Computed values

[r2SCAN] Sc4CNO2 (space group #139), (100) slab, 11.2 Å thick film: density of states N(E) averaged over approximately E_F ± 0.2 eV = 0.163 states/eV per atom
[PET-MAD-S 1.6 (machine-learned potential)] Sr2ZnPAs (space group #11), (100) slab, 7.0 Å thick film: γ_surf = 0.4 J/m²
[HSE06] alpha-Cu3V2O8 (space group P-1), W substituting for V, 1 in 4 (remark: doubtful): calculated width of the largest electronic gap close to E_F = 0.590 eV; vs expt.: undoped Cu3V2O8 (P-1): band gap = 2.18 eV (powder, diffuse reflectance)
[MACE-MPA-0 (machine-learned potential)] Ga6N5Sb (space group #6), neutral vacancy on the Ga sublattice (site 4 of 6), 24-atom cell, chemical potentials of the pure elements: ΔE_f = 2.7 eV
[HISS] rock salt InAs (space group #225): density of states N(E) averaged over approximately E_F ± 0.4 eV = 0.465 states/eV per atom
[r2SCAN] SnGeTe3 (space group #46) (remark: doubtful: it includes the strain energy of another functional's geometry): formation energy = -0.1 eV atom⁻¹
[LDA] Sr2AgO2Br (space group #166), substitutional Hg on the Ag site, substitution level 1/4: net spin magnetic moment per cell = 0.993 μ_B, largest atomic spin magnetic moment = 0.219 μ_B
[r2SCAN] Rb2PdF3Br (space group Amm2), neutral Rb vacancy, 28-atom cell, from the pure elements: ΔE_f = 4.7 eV